Calculations on Cu2In3 in C2/m with r2SCAN yield a formation energy of 0.13 eV/atom.
Calculations on PtPd<sub>2</sub>NiSi<sub>4</sub> in Pm with PBE yield a lattice constant a of 5.519 Å, a lattice constant b of 3.503 Å, a lattice constant c of 5.985 Å, a density of 8.309 g/cm³, a mean distance to the nearest neighbour of 2.395 Å and a β of the conventional cell of 90.27 °.
With PET-MAD-S 1.6 (machine-learned potential), we obtain for hexagonal zinc monosulfide an energy relative to the zinc blende structure of 3.25 meV/atom.
Calculations on a nanosheet of CdC<sub>12</sub> with PBEsol (remark: doubtful) yield a height between the outermost atoms of 7.307 Å.
Calculations on InTaN<sub>2</sub>O in C2/m with PBE yield a calculated smallest direct gap of 0.766 eV.
Calculations on BaSr<sub>2</sub>Sn<sub>3</sub>O<sub>9</sub> in P4/mmm with PET-OMAD-S+D3(BJ) (machine-learned potential) yield a volume of 13.3 Å³/atom.
Calculations on Z phase (NbCrN) (+2.4% biaxial strain in (001), no Poisson relaxation) with LAK yield a density of states within about 0.2 eV of the Fermi level of 0.417 states/eV per atom.
Calculations on ScInN<sub>2</sub> in R-3m with AM05 yield a calculated band gap of 0.96 eV.
Calculations on AgIn in P-6m2 with PBEsol yield a density of states within about 0.2 eV of the Fermi level of 0.283 states/eV per atom.
Calculations on BPS4 in I222 with r²SCAN+D3(BJ) yield a lattice constant a of 5.233 Å, a lattice constant b of 5.603 Å, a lattice constant c of 8.821 Å, a density of 2.183 g/cm³, a mean distance to the nearest neighbour of 1.951 Å and a shortest distance from P to its first shell of neighbours of 2.038 Å. As measured, BPS4 (I222) has a = 5.25, b = 5.6, c = 9.04 Å (diffraction, on the paper's own axes) and a density of 1.98 g/cm³ (α, orthorhombic, experimental, not X-ray).
Calculations on BaSrSbCl in P4/mmm with r2SCAN yield a formation energy of -1.86 eV/atom.
Calculations on Cr<sub>5</sub>Fe<sub>3</sub>O<sub>14</sub> in P31m with PBE+U yield a largest spin moment on one atom of 3.770 μB.
With PBEsol, we obtain for θ-aluminum(III) oxide in C2/m a hole mass (harmonic mean over directions) of 4.048 m_e.
With revPBE, we obtain for a nanosheet of PtSe<sub>2</sub> (platinum(IV) selenide) a calculated band gap of 1.34 eV.
Calculations on a nanosheet of IrRuCl<sub>6</sub> (uniaxially strained by +2% along a shortest lattice vector) with SevenNet-0 (machine-learned potential) yield an energy relative to the unstrained cell of 1.025 meV/atom and a uniaxial stress, positive in tension of 0.399 N/m.
Calculations on Rb<sub>2</sub>KInF<sub>6</sub> in Fm-3m (biaxially strained by +3.6% in the (001) plane) with r2SCAN yield a density of 3.609 g/cm³, a mean distance to the nearest neighbour of 2.362 Å, a shortest distance from In to its first shell of neighbours of 2.062 Å, a longest distance from In to its first shell of neighbours of 2.106 Å and a strain normal to the (001) plane of -0.994 %.
Calculations on TiMoGe in P3m1 with PBE yield a density of states within about 0.2 eV of the Fermi level of 0.680 states/eV per atom and a mean Fermi velocity of 2.654 10⁵ m/s.
Calculations on Ni<sub>3</sub>Ag<sub>3</sub>In<sub>2</sub> in R3m (under 20 GPa pressure) with PBEsol yield a density of states within about 0.2 eV of the Fermi level of 0.479 states/eV per atom.
Calculations on GeSi<sub>7</sub> in R3 (-4.5% biaxial strain in (0001), no Poisson relaxation) with PBEsol yield a density of states within about 0.2 eV of the Fermi level of 0.172 states/eV per atom and a mean in-plane stress, positive in tension of -11.27 GPa.
Calculations on MoSSe in Cm (-3.6% biaxial strain in (100), no Poisson relaxation) with PBE+D3(BJ) yield a hole mass (harmonic mean over directions) of 1.055 m_e, an energy relative to the unstrained cell of 41.97 meV/atom and a mean in-plane stress, positive in tension of -10.64 GPa.
Calculations on FeSO<sub>4</sub> (iron(II) sulphate) in Cmcm (fixed FeSeO<sub>4</sub> cell) with HSE06 yield a net magnetic moment of 0.67 μB/atom.
Calculations on Mn<sub>3</sub>Fe<sub>3</sub>Sn<sub>2</sub> in P-6m2 (biaxially strained by -0.5% in the (0001) plane) with SevenNet-l3i5 (machine-learned potential) yield a volume of 13.6 Å³/atom.
With PBEsol, we obtain for rhombohedral germanium(II) telluride (+2.4% [0001] uniaxial strain) a mean transverse strain of -0.477 %.
Calculations on CoNi7Si4 in P-3m1 (at 5 GPa) with rev-vdW-DF2 yield a density of states within about 0.4 eV of the Fermi level of 0.558 states/eV per atom.